First-principles data

When CdZnSe₂ (P4̄m2, #115) is calculated with HSE06 (remark: doubtful: it includes the strain energy of another functional's geometry), the mixing energy relative to ZnSe and CdSe in the F4̄3m structure is 13.53 meV per atom.
We ran r2SCAN+rVV10 on Hf₂VS₃Se₃ (P3m1, #156) and found that its volume is 22 Å³ per atom.
When Pt₂NbMg (P4/mmm, #123) is calculated with PBEsol, the lowest q = 0 optical phonon frequency ν_opt (minus sign if imaginary) is 91.71 1/cm, the basal-plane resistivity due to electron-phonon scattering at 300 K is 10.03 μΩ·cm, the phonon contribution to the c-axis resistivity at 300 K is 7.811 μΩ·cm, the e-ph coupling constant is 0.232 and the mean free path of electrons at 300 K is 18.14 nm.
We ran LDA (VWN) on PtIn2 (I4/mcm) (on the lattice of RhIn2) and found that its calculated band gap is 0.0 eV.
We ran rVV10+SOC on Ge₂NiF₆ (P3̄, #147) and found that its m_h* (harmonic average over directions) is 3.898 m0, its highest spin magnetic moment among all atomic sites is 1.688 μ_B and its magnitude of the largest atomic orbital magnetic moment is 0.151 μ_B.
We ran PBEsol on B19 IrMo (Pmma, #51) and found that its mass density is 16.48 g/cm^3, its mean nearest-neighbour distance is 2.702 Å, its unit-cell parameter a is 4.415 Å, its unit-cell edge length b is 2.744 Å, its unit cell dimension c is 4.793 Å and its Mo-site bond length averaged over the 12 nearest neighbours is 2.737 Å. In experiments on it, a = 4.429, b = 2.752, c = 4.804 Å (diffraction, on the paper's own axes).
We ran PBEsol on NbInO₄ (I4₁/a, #88) and found that its calculated band gap is 2.2 eV.
When NbZr₃N₄ (Pm3̄m, #221) (on the lattice of Ti3NbN4) is calculated with r2SCAN, the density of states within about 0.2 eV of the Fermi energy is 0.323 states/eV per atom.